Computed values

PET-OMat-S (machine-learned potential) predicts that Zn3Ag3Ge2 (space group Pmm2) (remark: without LO-TO splitting) has a highest optical phonon frequency at Γ of 166 cm-1.

PBE gives rock-salt ScN (space group Fm-3m) (-1.5% biaxial strain in the (001) plane) (remark: without LO-TO splitting) a highest optical phonon frequency at Γ of 328 cm-1. Experiment gives ScN (Fm-3m) a highest zone-centre phonon of 340.7 cm⁻¹ (film, spectroscopic ellipsometry).

PBE gives zinc-blende GaAs (space group F-43m) (remark: without LO-TO splitting) a highest optical phonon frequency at Γ of 252 cm-1. When GaAs (F-43m) is measured, the highest zone-centre phonon is 269 cm⁻¹ (far-infrared ellipsometry).

PET-OMat-S (machine-learned potential) predicts that Sn2EuBaO6 (space group P4/mmm) (remark: without LO-TO splitting) has a highest optical phonon frequency at Γ of 697 cm-1.

PBE predicts that MgGeN2 (space group R3m) (remark: without LO-TO splitting) has a highest optical phonon frequency at Γ of 794 cm-1.

PET-OMAD-S (machine-learned potential) gives HgCd2S2Se (space group P3m1) ((0001) plane strained biaxially by +0.8%) (remark: without LO-TO splitting) a highest optical phonon frequency at Γ of 277 cm-1.

PBEsol gives B4As3Sb (space group Cm) (-3% biaxial strain in the (001) plane) (remark: without LO-TO splitting) a highest optical phonon frequency at Γ of 743 cm-1.

PBEsol gives Cs2HgTe2 (space group Pbam) (remark: without LO-TO splitting) a highest optical phonon frequency at Γ of 204 cm-1.

MACE-MPA-0 (machine-learned potential) gives Mn2CdTe3 (space group P3m1) (remark: without LO-TO splitting) a highest optical phonon frequency at Γ of 152 cm-1.

MACE-MPA-0 (machine-learned potential) gives ordered In0.6Al0.4P (space group Imm2) (remark: without LO-TO splitting) a highest optical phonon frequency at Γ of 414 cm-1.

r2SCAN predicts that CoAs6Te2 (space group P-62m) (remark: without LO-TO splitting) has a highest optical phonon frequency at Γ of 175 cm-1.

SevenNet-l3i5+D3(BJ) (machine-learned potential) predicts that wurtzite InN (space group P63mc) (-0.5% biaxial strain in the (11-20) plane) (remark: without LO-TO splitting) has a highest optical phonon frequency at Γ of 570 cm-1. Measurements on InN (F-43m) find a highest zone-centre phonon of 457 cm⁻¹ (film, Raman scattering).

PBE+D3(BJ) gives 1T-PtSe2 (space group P-3m1) (+2.25% shear strain between [1-100] and [0001]) (remark: without LO-TO splitting) a highest optical phonon frequency at Γ of 217 cm-1.

LDA predicts that ordered AlSb0.5As0.5 (space group P-4m2) (remark: without LO-TO splitting) has a highest optical phonon frequency at Γ of 362 cm-1.

rev-vdW-DF2 gives NaCl-type CaSe (remark: without LO-TO splitting) a highest optical phonon frequency at Γ of 183 cm-1. Experimentally, it has a highest zone-centre phonon of 168 cm⁻¹ (single crystal, infrared reflection).

MACE-MPA-0 (machine-learned potential) predicts that Al3CuNi2 (space group P4mm) (remark: without LO-TO splitting) has a highest optical phonon frequency at Γ of 377 cm-1.